{"compound": "tetragonal YRh2Si2", "space_group": "I4/mmm", "system": "P = 2 GPa", "method": "revTPSS", "density of states within about 0.2 eV of the Fermi energy [states/eV per atom]": 0.401}
{"compound": "monoclinic Ce3ZrO8", "space_group": "C2/m", "system": "P = 20 GPa", "method": "SevenNet-l3i5 (machine-learned potential)", "mean atomic volume [A^3/atom]": 11.9}
{"compound": "W3NbS4Te4", "space_group": "Pm", "method": "r²SCAN+D3(BJ)", "E_form [eV atom⁻¹]": -0.55}
{"compound": "orthorhombic Al4PSb2As", "space_group": "Pmm2", "system": "P = 8 GPa", "method": "r2SCAN", "lowest q = 0 optical phonon frequency ν_opt (minus sign if imaginary) [cm-1]": 60.21}
{"compound": "ZrTiSe4", "system": "two-dimensional structure", "method": "PBE", "lowest q = 0 optical phonon frequency ν_opt (minus sign if imaginary) [cm-1]": -93.56}
{"compound": "hexagonal Tl3ClBr2", "space_group": "P-6m2", "system": "under biaxial strain of -1.2% in the (0001) plane", "method": "PET-MAD-S 1.6 (machine-learned potential)", "ΔE vs. the undeformed cell [meV atom⁻¹]": 0.793, "average in-plane normal stress (+ tensile, − compressive) [GPa]": -0.295}
{"compound": "InGaSe3", "system": "two-dimensional structure, uniaxial ΔL/L_0 = +1% along the in-plane direction orthogonal to a shortest lattice vector", "method": "PBE", "remark": "doubtful", "EA [eV]": 5.82}
{"compound": "hexagonal Ti2CGe", "space_group": "P6_3/mmc", "system": "using the Ti2CSn cell parameters", "method": "LDA", "density of states within about 0.2 eV of the Fermi energy [states/eV per atom]": 0.502}
{"compound": "rhombohedral Sn2Ge3Si3", "space_group": "R3m", "method": "PET-OMAD-S (machine-learned potential)", "Voigt–Reuss–Hill shear modulus [GPa]": 31.33, "Young's modulus (Voigt–Reuss–Hill average) [GPa]": 80.55, "C11 [GPa]": 108.7, "C12 [GPa]": 40.82, "C13 [GPa]": 35.60, "C33 [GPa]": 121.9}
{"compound": "CsAg3O2", "space_group": "P-3m1", "system": "-0.8% biaxial strain in the (0001) plane", "method": "PBEsol", "mean atomic volume [A^3/atom]": 24.6}
{"compound": "orthorhombic chromium monoboride", "system": "-1% [010] uniaxial strain", "method": "PBEsol", "mean atomic volume [A^3/atom]": 8.1, "measured": "unstrained CrB (Cmcm): volume = 8.55 Å³/atom (diffraction)"}
{"compound": "rhombohedral MgZnO2", "space_group": "R-3m", "system": "-0.8% [1-100] uniaxial strain", "method": "rev-vdW-DF2", "ΔE vs. the undeformed cell [meV atom⁻¹]": 0.458, "uniaxial stress (tension positive) [GPa]": -1.854}
{"compound": "orthorhombic Lu2TaNbO8", "space_group": "Immm", "method": "PBE", "calculated minimum direct band gap [eV]": 2.259}
{"compound": "orthorhombic W2MoS9", "space_group": "Cmmm", "method": "PBE", "density of states within about 0.4 eV of the Fermi energy [states/eV per atom]": 0.631}
{"compound": "KSrNbBiO6", "space_group": "F-43m", "method": "revTPSS", "remark": "doubtful: it includes the strain energy of another functional's geometry", "E_form [eV atom⁻¹]": -2.12}
{"compound": "orthorhombic Hf2VWSi4", "space_group": "Pmmm", "method": "PBEsol", "density of states within about 0.2 eV of the Fermi energy [states/eV per atom]": 0.717}
{"compound": "HfSiO4", "space_group": "F-43m", "system": "+2% biaxial strain in the (111) plane", "method": "PBEsol", "calculated band-gap energy [eV]": 4.98, "measured": "unstrained HfSiO4 (amorphous): band gap = 6.0 eV"}
{"compound": "trigonal AlBN2", "space_group": "P-3m1", "method": "HSE06@PBE", "calculated band-gap energy [eV]": 3.56}
{"compound": "TiNbAl6", "space_group": "P4/mmm", "method": "PBEsol", "DOS at E_F [states/eV per atom]": 0.279}
{"compound": "TiVWGe6", "space_group": "P2", "system": "-1.2% uniaxial strain along [010]", "method": "MACE-MPA-0 (machine-learned potential)", "mean atomic volume [A^3/atom]": 15.3}
{"compound": "rhombohedral AlGaS3", "space_group": "R32", "method": "MACE-MPA-0 (machine-learned potential)", "bulk modulus [GPa]": 91}
{"compound": "monoclinic LaSc5GaN7", "space_group": "Cm", "method": "LDA", "reciprocal of the direction-averaged inverse hole effective mass [mₑ]": 0.779}
{"compound": "trigonal Pb2MgSe2Te", "space_group": "P-3m1", "system": "+0.8% [0001] uniaxial strain", "method": "PET-MAD-S 1.6 (machine-learned potential)", "remark": "without LO-TO splitting", "highest optical phonon frequency at Γ [cm-1]": 219}
{"compound": "Sc2SSeTe", "system": "two-dimensional structure", "method": "PBEsol", "EA [eV]": 4.64}
{"compound": "ZrS2 (zirconium disulfide)", "system": "two-dimensional structure, uniaxially strained by +1.5% along a shortest lattice vector, transverse dimensions unchanged", "method": "LDA", "calculated band-gap energy [eV]": 1.00}
{"compound": "orthorhombic In4AlSb5", "space_group": "Imm2", "method": "PBEsol", "lowest q = 0 optical phonon frequency ν_opt (minus sign if imaginary) [cm-1]": 34.75}
{"compound": "orthorhombic CaPbTi2O6", "space_group": "Pmm2", "system": "using the SrPbTi2O6 cell parameters", "method": "PBE", "remark": "without LO-TO splitting", "highest optical phonon frequency at Γ [cm-1]": 759}
{"compound": "monoclinic TaNb2VO10", "space_group": "Pm", "system": "-1.2% [010] uniaxial strain", "method": "PBE", "mean atomic volume [A^3/atom]": 13.7}
{"compound": "InGaSe2", "system": "two-dimensional structure, uniaxial ΔL/L_0 = +0.8% along the in-plane direction orthogonal to a shortest lattice vector", "method": "LDA", "remark": "doubtful", "valence band maximum below the vacuum level [eV]": 6.05}
{"compound": "hexagonal Zr2Fe3Ge", "space_group": "P6_3/mmc", "system": "under biaxial strain of -1.2% in the (0001) plane", "method": "LDA", "ε_zz (z normal to the (0001) plane) [%]": 1.036}
{"compound": "Ag4FCl3", "space_group": "P4/mmm", "system": "+1% biaxial strain in the (110) plane", "method": "GFN1-xTB (tight binding)", "reciprocal of the direction-averaged inverse hole effective mass [mₑ]": 0.981, "ΔE vs. the undeformed cell [meV atom⁻¹]": 1.328, "average in-plane normal stress (+ tensile, − compressive) [GPa]": 1.020}
{"compound": "cubic K2ReBr6", "space_group": "Fm-3m", "method": "AM05", "remark": "not the ground state", "calculated band-gap energy [eV]": 0.78}